Calculated properties

HSE06 run on Ta₅W₃ (No. 229) finished: bulk elastic modulus = 246 GPa
HSE06 run on LaAlGe (No. 194), Hf substituting for La (HfLa) (site 1 of 2), 1 in every 12 substituted finished: substitution energy = 2.44 eV
optB88-vdW run on Si₂GeSn (No. 24), neutral Ge-on-Si antisite defect (GeSi) (next to 2 Ge and 2 Si), 32-atom host supercell, chemical potentials taken from the elemental phases (remark: doubtful: it includes the strain energy of another functional's geometry) finished: defect formation energy = -0.01 eV
EAM (force field) run on Ni₅Co₂Cu₄ (No. 8) finished: isotropic aggregate V_S = 2.885 km/s, elastic Debye temperature θ_D = 428.0 K
LDA run on SnSSe (P2/m), sheet, 1 layer finished: EA = 5.30 eV
r²SCAN run on Hg3S2Se (Cm), neutral Hg vacancy (next to 2 S and 2 Se), 36-atom cell finished: mean radial displacement of the defect's first coordination shell (positive outward) = -0.205 Å, maximum change in position of a host atom = 0.288 Å
SevenNet-l3i5 (machine-learned potential) run on SrCaSe₂S₂ (No. 30) finished: isotropic aggregate V_S = 2.413 km/s, elastic Debye temperature θ_D = 275.6 K
r2SCAN+SOC run on CaAuAl (No. 129) finished: electronic density of states near the Fermi level (within about 0.4 eV) = 0.436 states/eV per atom
rev-vdW-DF2 run on (110)-oriented Zr₂AsN surface (No. 123), 10.1 Å thick film finished: electronic density of states near the Fermi level (within about 0.2 eV) = 0.476 states/eV per atom
r²SCAN run on LaMnO3 (Pnma), neutral La vacancy, 40-atom cell finished: mean radial displacement of the defect's first coordination shell (positive outward) = 0.216 Å, maximum change in position of a host atom = 0.383 Å
PBEsol run on Cd2MnNbO6 (C2) (remark: not the ground state) finished: effective mass of electrons = 0.64 m₀
HSE06 run on (11-20)-oriented Rb₄PtAs₂ surface (No. 166), 8.7 Å thick film finished: electronic density of states near the Fermi level (within about 0.2 eV) = 0.624 states/eV per atom
MACE-MPA-0 (machine-learned potential) run on KRb₂SnPbCl₈ (No. 2) finished: atomic volume = 44.6 Å³/atom
PBEsol run on (100)-oriented KSmPdO₃ surface (No. 12), 6.3 Å thick film finished: net spin moment = 0.83 Bohr magnetons per atom
LDA run on rock salt TaC finished: electronic density of states near the Fermi level (within about 0.4 eV) = 0.308 states/eV per atom
r²SCAN run on IrPtGe₄ (No. 141) finished: computed E_g = 0.00 eV
r2SCAN+rVV10 run on (0001)-oriented IrZn₂Ge surface (No. 194), 12.3 Å thick film finished: electronic density of states near the Fermi level (within about 0.2 eV) = 0.195 states/eV per atom
BEEF-vdW run on YScAu₂Ge₂ (No. 156) (remark: doubtful: the average over energy may be far from the value at the Fermi level itself, and can even change the other way) finished: electronic density of states near the Fermi level (within about 0.4 eV) = 0.405 states/eV per atom
r²SCAN run on In2TeS, P substituting for S in a sheet, 1 in 9 finished: cell parameter a = 4.140 Å, vertical distance between the top and bottom atoms = 5.353 Å, ⟨d⟩ from the doped site to its 3 NNs = 2.573 Å, relative variation of the area per atom = 0.690 %
HSE12 run on (010)-oriented CrCoP surface (No. 62), 3.5 Å thick film finished: computed E_g = 0.00 eV
r²SCAN run on CsCl-type PdAl, Fe substituting for Pd (FePd), 1 in every 16 substituted finished: cell parameter a = 3.044 Å, ⟨d⟩ from the doped site to its 8 NNs = 2.576 Å, ΔV_atom/V_atom = -0.759 %
HSE06 run on K₂CuCoH₆, film, in (11-20) orientation,, about 11 Å thick, orientation given in the ordered crystal's axes, with fluorine in place of the outermost hydrogen finished: EA = 3.05 eV
r²SCAN run on WMo₃P₆As₂ (No. 8) finished: bulk elastic modulus = 177 GPa
PBEsol run on (110)-oriented ZnInSn surface (No. 216), 18.6 Å thick film finished: electronic density of states near the Fermi level (within about 0.2 eV) = 0.452 states/eV per atom
r²SCAN run on (010)-oriented Fe₂Pd₇ surface (No. 69), 11.3 Å thick film finished: WF = 4.66 eV
MACE-MPA-0 (machine-learned potential) run on Na2CdGeO4 (I-4) finished: atomic volume = 15.2 Å³/atom
SG4 run on Rb₂Au₂SeTe (No. 38) (remark: doubtful: it includes the strain energy of another functional's geometry) finished: ΔH_f = -0.57 eV atom⁻¹
PET-MAD-S 1.6 (machine-learned potential) run on Hf2ZnC (P63/mmc) finished: wavenumber of the lowest-lying optical phonon at the Brillouin zone centre (negative if imaginary) = 38.39 cm^-1
r²SCAN run on (11-20)-oriented MoNi₂Si₃ surface (No. 160), 5.6 Å thick film finished: WF = 4.54 eV
DD-PBE0 run on In₂Al₃N₅ (No. 119) finished: computed largest energy gap near the Fermi level = 2.832 eV, computed gap between the highest occupied and lowest unoccupied levels = 2.832 eV
LDA run on RbCo₂Se₂ (No. 139) finished: electronic density of states near the Fermi level (within about 0.4 eV) = 0.945 states/eV per atom, spin polarisation in the vicinity of the Fermi level = 18.63 %, maximum spin magnetic moment on a single atom = 0.685 Bohr magnetons [expt.: ordered moment 0.59 μB (single crystal, for Co, SQUID-VSM magnetisation)]
r2SCAN+D3(BJ)-ATM run on (101)-oriented Zr₂N₂O surface (No. 139), 11.3 Å thick film finished: ionisation energy = 5.06 eV